Simulation summary

crystal & symmetry & system & experiment & method & result \\
\hline
Pt$_3$Ag & P$\bar{6}$m2 & neutral Pt vacancy (V$_\text{Pt}$) (next to 3 Ag and 9 Pt), 36-atom cell & - & r²SCAN & avg. 1NN radial relaxation around the defect (+ outward, − inward) -0.049 angstrom; max. displacement of host atoms 0.074 angstrom \\
SrLaAgS$_2$Te & Cmcm & neutral antisite Te on the S sublattice (Te$_\text{S}$), 36-atom cell, from the pure elements & - & GGA-PBEsol & E$_f$ 0.86 eV \\
ordered GaP$_{0.25}$As$_{0.5}$Sb$_{0.25}$ & Amm2 & neutral antisite As on the P sublattice (As$_\text{P}$), 32-atom cell & - & PBEsol0 & theoretical widest DOS gap near the Fermi level E$_F$ 1.098 eV; theoretical gap between the highest occupied and lowest unoccupied levels 1.098 eV \\
ordered Cd$_{0.8}$Zn$_{0.2}$O (11$\bar{2}$0) surface & R3m & 7.0 Å film & Cd0.8Zn0.2O (alloy, Fm-3m): optical gap 2.52 eV (film, Optical gap) & HSE & theoretical bandgap 1.89 eV \\
ZrB2 & P-3m1 & Y substituting for Zr, 1 in 18 & - & r²SCAN & ΔE$_{sub}$ 1.22 eV \\
PtNiZn$_3$ (1 1 0) surface & C2/c & 8.2 Å film & - & HSE12 & near-Fermi-level density of states (DOS, window half-width ≈ 0.2 eV) 0.225 states/eV per atom \\
hexagonal Ni$_3$Sn (0001) surface & - & 4.2 Å film & - & r²SCAN & γ$_{surf}$ 1.51 J/m^2 \\
Y$_4$SeS$_2$ (11$\bar{2}$0) surface & R$\bar{3}$m & 5.8 Å film & - & r²SCAN & near-Fermi-level density of states (DOS, window half-width ≈ 0.2 eV) 0.790 states/eV per atom \\
WRh3 & P63/mmc & (10-10) surface, 14.1 Å film & - & r²SCAN & average nearest-neighbour interatomic distance 2.651 angstrom; film thickness t from the outermost nuclear positions 12.46 angstrom; minimum interatomic distance 2.594 angstrom \\
Ti$_5$In & Cmmm & - & - & GGA-PBEsol & min. optical phonon freq. at Γ (imag. as negative) 139.0 1/cm \\
ordered Sn$_{0.25}$Si$_{0.25}$Ge$_{0.5}$ & Amm2 & neutral antisite Ge on the Sn sublattice (Ge$_\text{Sn}$) (next to 4 Ge), 32-atom cell & - & r²SCAN & avg. 1NN radial relaxation around the defect (+ outward, − inward) -0.122 angstrom; max. displacement of host atoms 0.133 angstrom \\
Sr$_3$Cu$_2$O$_5$ (0 1 0) surface & Immm & 7.8 Å film & - & HSE & ionization potential (IP) 4.14 eV \\
Sr3YZn4 & P4/mmm & (110) surface, 5.3 Å film & - & HSE & theoretical bandgap 0.00 eV \\
Rh$_3$Cu (10$\bar{1}$0) surface & R$\bar{3}$m & 7.7 Å film & - & GGA-PBEsol & γ$_{surf}$ 2.61 J/m^2 \\
Ca$_2$PbSnO$_6$ (0 1 0) surface & P2$_1$/c & 11.6 Å film & - & r2SCAN+rVV10 & ionization potential (IP) 6.48 eV \\
Sc$_2$ZnGa & P4/mmm & substitutional Al impurity at the Ga site (Al$_\text{Ga}$), 1 in 8 & - & r²SCAN & near-Fermi-level density of states (DOS, window half-width ≈ 0.4 eV) 0.580 states/eV per atom \\